First-principles data

We ran GGA-PBE on gallium phosphide and found that its Poisson's ratio (Hill average) is 0.227, its Vickers hardness (empirical estimate) is 7.732 GPa, its longitudinal speed of sound in a polycrystal is 6.009 km/s, its transverse speed of sound in a polycrystal is 3.572 km/s and its elastic Debye temperature is 428.0 K. As measured, it has a Poisson's ratio of 0.307 (zincblende), a Knoop hardness of 8.34 GPa, a longitudinal speed of sound of 6.32 km/s (298 K), a transverse speed of sound of 3.75 km/s and a Debye temperature of 456 K (zincblende).

We ran revPBE on Na2MgGeO4 (space group Pmm2) and found that its formation energy is -1.64 eV per atom.

When CsFeTlF6 (space group Imma, orthorhombic) is calculated with PBE+U, the lattice constant a is 7.650 Å, the lattice constant b is 8.144 Å and the lattice constant c is 11.16 Å.

When L10 NiFe is calculated with LDA, the volume is 10.4 Å³ per atom. In experiments on it, the volume is 11.49 Å³/atom (diffraction).

We ran GGA-PBE on orthorhombic perovskite barium titanate (-0.8% biaxial strain in the (001) plane) and found that its volume is 13.3 Å³ per atom. Experiment gives unstrained BaTiO3 (Amm2) a volume of 12.87 Å³/atom (diffraction).

When Sn2CdO3 (space group P4/nmm, tetragonal) is calculated with MACE-MPA-0 (machine-learned potential) (remark: doubtful: it includes the strain energy of another functional's geometry), the formation energy is -1.20 eV per atom.

When CFTSe (space group I-42m, tetragonal) (-1.5% uniaxial strain along [110]) is calculated with GGA-PBEsol, the mean transverse strain is 0.535 %.

When Mg2CdZnSe4 (space group Pm) is calculated with GGA-PBE, the electron effective mass is 0.14 electron masses.

When PtAgCuAl (space group F-43m, cubic) is calculated with SevenNet-0 (machine-learned potential) (remark: without LO-TO splitting), the highest zone-center phonon is 209 cm⁻¹.

We ran vdW-DF-C09 on ordered Si0.5Sn0.5 (space group Pmma, orthorhombic) (-3.6% biaxial strain in the (100) plane) and found that its lowest optical phonon at the zone centre (negative if imaginary) is 36.08 cm⁻¹.

We ran r²SCAN on ZnSn2GeO4 (space group Cm, monoclinic) and found that its computed smallest direct gap is 2.051 eV.

We ran GGA-PBEsol on Ba3HfZr2O9 (space group Cmmm) (+2.4% shear strain between [100] and [001]) and found that its mean distance to the nearest neighbour is 2.254 Å, its shortest distance from Hf to its first shell of neighbours is 2.079 Å and its longest distance from Hf to its first shell of neighbours is 2.089 Å.

When a 2D slab of WMo2S4TeSe (+1.5% biaxial strain in its plane) is calculated with LAK (remark: doubtful), the ionization energy is 5.35 eV.

We ran LDA on PbSnSeTe (space group P4/mmm, tetragonal) (at 1 GPa) and found that its volume is 28.5 Å³ per atom.

When HfTiNi2Sn2 (space group Pmn21) (+4.5% biaxial strain in the (100) plane, other dimensions held) is calculated with GGA-PBE, the lowest optical phonon at the zone centre (negative if imaginary) is 69.88 cm⁻¹.

When InGa4N3Sb2 (space group Cm) is calculated with GGA-PBE, the density of states within about 0.2 eV of the Fermi level is 0.129 states/eV per atom.

When Ge2C (space group Fd-3m, cubic) is calculated with GGA-PBE, the formation energy is 0.85 eV per atom.

When L12 PdCu3 (space group Pm-3m, cubic) (-2% biaxial strain in the (001) plane) is calculated with GGA-PBEsol (remark: without LO-TO splitting), the highest zone-center phonon is 262 cm⁻¹.

We ran WC on ordered YIn0.5Ga0.5O3 (space group P-6m2, hexagonal) (-1% uniaxial strain along [1-100]) and found that its electron effective mass is 0.37 electron masses.

When zinc selenide (-4.5% biaxial strain in the (001) plane, other dimensions held) is calculated with GGA-PBE, the computed band gap is 1.45 eV. Experimentally, unstrained ZnSe (F-43m) has a band gap of 2.71 eV (298 K).

We ran GGA-PBE on K3Cl2Br (space group Immm, orthorhombic) (remark: without LO-TO splitting) and found that its highest zone-center phonon is 135 cm⁻¹.

We ran GGA-PBE on TiTaGe2 (space group Pmm2, orthorhombic) (+2.4% biaxial strain in the (001) plane) and found that its density of states within about 0.2 eV of the Fermi level is 0.471 states/eV per atom and its mean Fermi velocity is 5.967 10⁵ m/s.

When ordered Pb3ZnS1.5Se2.5 (space group Pm, monoclinic) is calculated with PET-OMAD-S (machine-learned potential), the shear modulus (Hill average) is 18.89 GPa, the Young's modulus (Hill average) is 49.55 GPa, the Poisson's ratio (Hill average) is 0.312, the longitudinal speed of sound in a polycrystal is 3.072 km/s, the transverse speed of sound in a polycrystal is 1.606 km/s and the elastic Debye temperature is 179.6 K.

When RuCoSi4 (space group R-3m) is calculated with GGA-PBEsol, the density of states within about 0.2 eV of the Fermi level is 0.357 states/eV per atom.

When YSbTe4 (space group P-6m2, hexagonal) (at 1.5 GPa) is calculated with GGA-PBE, the change in volume is -4.697 %.

When YInSc2O6 (space group R32, rhombohedral) (at 4 GPa) is calculated with PET-OMat-S (machine-learned potential), the volume is 12.4 Å³ per atom.

When MnFe2Co9 (space group P4/mmm) is calculated with MEAM (force field), the shear modulus (Hill average) is 79.61 GPa, the Young's modulus (Hill average) is 211.3 GPa, the elastic constant C11 is 271.0 GPa, the elastic constant C12 is 173.2 GPa, the elastic constant C13 is 169.5 GPa and the elastic constant C33 is 270.2 GPa.

We ran SCAN on CaPd2Ge2 (space group I4/mmm, tetragonal) (-1.5% biaxial strain in the (001) plane) and found that its density of states within about 0.2 eV of the Fermi level is 0.505 states/eV per atom.

We ran EAM (force field) on hcp silver (started as hcp) and found that its energy relative to the P63/mmc structure is 0.16 meV/atom.

When CsCl-type IrAl (-2% uniaxial strain along [111]) is calculated with MACE-MPA-0 (machine-learned potential) (remark: without LO-TO splitting), the highest zone-center phonon is 295 cm⁻¹.

When rock-salt lead telluride (space group Fm-3m, cubic) (+2.4% uniaxial strain along [001], other dimensions held) is calculated with r²SCAN, the lowest optical phonon at the zone centre (negative if imaginary) is -37.42 cm⁻¹.

When BiSbS3 (space group Cm) is calculated with PBE+D3(BJ), the density is 5.858 g/cm³, the mean distance to the nearest neighbour is 2.579 Å, the lattice constant a is 14.30 Å, the lattice constant b is 3.844 Å, the lattice constant c is 8.826 Å and the β of the conventional cell is 94.14 °.